DFT results

Within HISS, chalcopyrite CdGeP2 (space group I-42d) is found to have a calculated band gap of 2.3 eV. Measurements on CdGeP2 (I-42d) find a band gap of 1.8 eV (0 K).
Within PBE0, WMgS4 (space group #13) (-3% biaxial strain in the (100) plane) is found to have a calculated band gap of 1.3 eV.
Within DFT (LDA), ordered InAs0.5Sb0.5 (space group #25) is found to have a calculated band gap of 0.0 eV. In experiments on InAs0.5Sb0.5 (alloy, zinc blende, F-43m), the band gap is 0.11 eV (film, 5 K, magneto-infrared transmission).
Within DFT-HSE06, SrHOI (space group P63mc) (-3% biaxial strain in the (0001) plane) is found to have a calculated band gap of 4.5 eV.
OsRbF6 (space group #166) was studied in DFT-HSE06, where its calculated band gap equals 3.7 eV.
Within evGW@r²SCAN, SrKP (space group #166) is found to have a calculated band gap of 1.6 eV.
Within DFT-r2SCAN, copper indium diselenide (space group #115) (-1.5% biaxial strain in the (001) plane) is found to have a calculated band gap of 0.0 eV. Experimentally, unstrained CuInSe2 (chalcopyrite, I-42d) has a band gap of 1.0 eV (298 K).
WMoAl2 (space group Pm) (on the lattice of WMoNi2) was studied in rSCAN, where its calculated band gap equals 0.0 eV.
silver aluminum selenide (space group #84) was studied in HLE16, where its calculated band gap equals 3.6 eV. In the lab, AgAlSe2 (I-42d) shows a band gap of 2.55 eV.
CH5NO2 (space group #7) was studied in DD-RSH-CAM, where its calculated band gap equals 10.0 eV.
VCu2Zn (space group P4/mmm) was studied in DFT-PBEsol, where its calculated band gap equals 0.0 eV.
Li2MgSiSe4 (space group I-4) was studied in DFT-r2SCAN, where its calculated band gap equals 3.3 eV.
magnesium telluride (space group #136) (at 0.5 GPa) was studied in evGW@r²SCAN, where its calculated band gap equals 4.5 eV. Measurements on MgTe (phase not stated) at ambient pressure find a band gap of 3.49 eV.
Within vdW-DF-C09, MnSTe (space group F-43m) (on the lattice of ReSTe) is found to have a calculated band gap of 0.0 eV.
Within SCAN, ordered AlAs0.2Sb0.8 (space group #160) (-2.4% biaxial strain in the (0001) plane) is found to have a calculated band gap of 0.8 eV.
ZnHf2N (space group #166) (+2.4% biaxial strain in the (0001) plane) was studied in optB86b-vdW, where its calculated band gap equals 0.0 eV.
ordered La3GeSe1.5S0.5 (space group #5) was studied in DFT-HSE06, where its calculated band gap equals 0.0 eV.
Cu2SbAsS8 (space group #5) was studied in DD-r²SCANH, where its calculated band gap equals 1.7 eV.
Cu3Sc (space group #194) (on the lattice of ScRh3) was studied in r²SCAN+rVV10, where its calculated band gap equals 0.0 eV.
Within HSE06+D3(BJ), K2SrO2 (space group #12) is found to have a calculated band gap of 1.4 eV.
TaMgSb (space group #129) (on the lattice of MgHfSb) was studied in DFT-PBEsol, where its calculated band gap equals 0.0 eV.
Within HSE06+D3(BJ), trigonal selenium (+0.8% biaxial strain in the (11-20) plane) is found to have a calculated band gap of 1.5 eV. Measurements on unstrained Se (P3121) find a band gap of 1.74 eV.
Within DFT-r2SCAN, ordered Sr0.5Ca0.5ZrO3 (space group #44) is found to have a calculated band gap of 4.3 eV.
HP3-silicon disulfide was studied in B1WC, where its calculated band gap equals 4.2 eV.